tetragonal KNaCdTe2 (space group I-4m2, #119) / HSE06 / theoretical smallest direct gap 1.78 eV
orthorhombic NiMnCl4 (space group Imma, #74) / PBE / cell volume per atom 22.6 Å³/atom
Tl2CuBeF6 (space group P21/m) / r²SCAN / maximum on-site magnetic moment 0.76 μ_B / μ_0M_s 0.07 T / lowest energy among non-FM spin configurations, referenced to FM 0.0 meV per magnetic atom
monoclinic NiZr2S4 (space group Cm, #8) / HSE06 / theoretical bandgap 0.75 eV
monoclinic BiAsTeS2 (space group P21/c, #14) / r2SCAN+D4 / E_f -0.22 eV atom⁻¹
monoclinic Na2AgCoF6 (space group P21/c, #14) / r²SCAN / E_f -2.33 eV atom⁻¹
TlBiS2 (space group R-3m) / r2SCAN+rVV10 / bulk modulus B 49 GPa [measured: bulk modulus 37.6 GPa]
monoclinic Rb2CoGaS4 (space group C2, #5) / r²SCAN / crystallographic density Dx 3.17 g/cm³ / energy relative to the most stable decomposition products 75 meV atom⁻¹ / cohesion energy 3.59 eV atom⁻¹
hexagonal Ta3W2Al3 (space group P63/mcm, #193) / PBE / cell volume per atom 16.6 Å³/atom
monoclinic Cs3CoFeO5 (space group Pc, #7) / r2SCAN+rVV10 / theoretical bandgap 0.85 eV
monoclinic Tl4SnS4 (space group P21, #4) / r²SCAN / E_f -0.49 eV atom⁻¹
orthorhombic Ca2YInSe4 (space group Cmmm, #65) / HSE06 / theoretical bandgap 1.11 eV
hexagonal Zr5GaSn3 (space group P63/mcm, #193) / r²SCAN / cell volume per atom 21.4 Å³/atom [measured: volume 21.21 Å³/atom (diffraction)]
orthorhombic Cs3(OH)3·2H2O (space group Amm2, #38) / r2SCAN+rVV10 (remark: without LO-TO splitting) / highest optical phonon frequency at Γ 3752 cm-1
orthorhombic TmAgTe2 (space group Pmc21, #26) / r2SCAN+rVV10 / crystallographic density Dx 6.79 g/cm³ / energy relative to the most stable decomposition products 171 meV atom⁻¹ [measured: TmAgTe2 (trigonal, CuScS2 type, P3m1): density 7.93 g/cm³ (X-ray)]
rhombohedral HfMoO4(TeO3) (space group R3, #146) / r²SCAN / cell volume per atom 19.2 Å³/atom